{"compound": "LaFe2Ga", "space_group": "P6_3/mmc", "method": "HSE06", "magnetic moment [μB/atom]": 1.25}
{"compound": "PtNi", "space_group": "Pmmn", "system": "+2% uniaxial strain along [001]", "observed": "unstrained Ni0.5Pt0.5 (alloy, Fm-3m): saturation moment per atom = 0.22 μB (average moment per atom)", "method": "optPBE-vdW", "magnetic moment [μB/atom]": 0.54}
{"compound": "CoRuNi16", "space_group": "C2/m", "system": "on the lattice of CoRuCu16", "method": "HSE12s", "remark": "doubtful: the run may have ended in a false, metastable or unconverged electronic or spin state", "magnetic moment [μB/atom]": 1.13}
{"compound": "Ti3NbAlCo", "space_group": "Amm2", "method": "r²SCAN", "magnetic moment [μB/atom]": 0.18}
{"compound": "Ni2Si", "space_group": "P6_3/mmc", "system": "in the Pt2Si lattice", "method": "PBEsol", "magnetic moment [μB/atom]": 0.00}
{"compound": "Hf4VSSe9", "space_group": "P3m1", "method": "r2SCAN+D3(BJ)", "magnetic moment [μB/atom]": 0.07}
{"compound": "Fe6CoPt2Ni", "space_group": "P4mm", "system": "under an applied pressure of 7.5 GPa", "method": "PBEsol", "magnetic moment [μB/atom]": 1.89}
{"compound": "FeNi2Au", "space_group": "R-3m", "method": "LDA", "magnetic moment [μB/atom]": 1.01}
{"compound": "Cr2TaNbC4", "space_group": "P2/m", "method": "r2SCAN+rVV10", "magnetic moment [μB/atom]": 0.57}
{"compound": "Ba3SrTi4O10", "space_group": "I4/mmm", "method": "PBEsol", "magnetic moment [μB/atom]": 0.03}
{"compound": "zircon-type GdVO4", "system": "uniaxial ε_[110] = +1.5%, ε_⊥ = 0", "method": "HSE06", "magnetic moment [μB/atom]": 1.17}
{"compound": "Ir3Fe3Pt", "space_group": "Cmcm", "method": "r²SCAN", "magnetic moment [μB/atom]": 0.00}
{"compound": "TiMnAs", "space_group": "P-62m", "system": "↑↑↓", "method": "r²SCAN", "magnetic moment [μB/atom]": 0.25}
{"compound": "HfFeBC", "space_group": "P4/nmm", "system": "+4.5% biaxial strain in the (001) plane", "method": "LDA", "remark": "not the ground state", "magnetic moment [μB/atom]": 0.29}
{"compound": "perovskite SrFeO3", "observed": "saturation moment per atom = 0.7 μB (in a saturating field, 4 K, pulsed-field magnetization along [111])", "method": "r2SCAN+rVV10", "magnetic moment [μB/atom]": 0.79}
{"compound": "Mn2Fe5Pd", "space_group": "Imm2", "method": "HISS", "remark": "not the ground state; doubtful: the run may have ended in a false, metastable or unconverged electronic or spin state", "magnetic moment [μB/atom]": 2.13}
{"compound": "MoIr2Co", "space_group": "Amm2", "method": "WC", "magnetic moment [μB/atom]": 0.14}
{"compound": "CuSbF6", "space_group": "P3m1", "method": "LDA+U", "magnetic moment [μB/atom]": 0.08}
{"compound": "MoFe4Au", "space_group": "F-43m", "system": "+2% biaxial strain in the (001) plane, other dimensions held", "method": "TM", "remark": "doubtful", "magnetic moment [μB/atom]": 1.13}
{"compound": "PdRu6Sn4", "space_group": "P3m1", "system": "under an applied pressure of 6 GPa", "method": "PBEsol", "magnetic moment [μB/atom]": 0.06}
{"compound": "BaCe2O4", "space_group": "Cmcm", "method": "HSE06", "magnetic moment [μB/atom]": 0.29}
{"compound": "Ni2AgCu5", "space_group": "C2/m", "system": "+1% biaxial strain in the (010) plane", "method": "HISS", "magnetic moment [μB/atom]": 0.23}
{"compound": "CoInAlSe4", "space_group": "I-4", "method": "r²SCAN", "magnetic moment [μB/atom]": 0.43}
{"compound": "Mn2RuPd6", "space_group": "Fmmm", "method": "N12", "remark": "doubtful", "magnetic moment [μB/atom]": 0.72}
{"compound": "Ru2CoPtNi2", "space_group": "P4mm", "system": "in the Fe2CoPtNi2 lattice", "method": "HSE06", "magnetic moment [μB/atom]": 0.43}
{"compound": "β-oxygen (O)", "system": "-1% (0001) biaxial strain", "method": "HSEsol", "magnetic moment [μB/atom]": 1.00}
{"compound": "FeRh7", "space_group": "I4/mmm", "method": "PBEsol+SOC", "magnetic moment [μB/atom]": 0.35}
{"compound": "InFe5S8", "space_group": "C2/m", "method": "PBEsol", "magnetic moment [μB/atom]": 0.13}
{"compound": "Sc2FeZn4Ge2", "space_group": "I4/mmm", "system": "spins ferromagnetic", "method": "HSE06", "magnetic moment [μB/atom]": 0.26}
{"compound": "TiCo5", "space_group": "F-43m", "system": "+2.25% (001) biaxial strain", "method": "PBEsol", "remark": "doubtful", "magnetic moment [μB/atom]": 1.07}
{"compound": "Pb3Mn5S8", "space_group": "P3m1", "method": "HSE06", "remark": "not the ground state", "magnetic moment [μB/atom]": 1.56}
{"compound": "Ag2Fe2TiSe6", "space_group": "P-31m", "method": "PBEsol", "magnetic moment [μB/atom]": 0.13}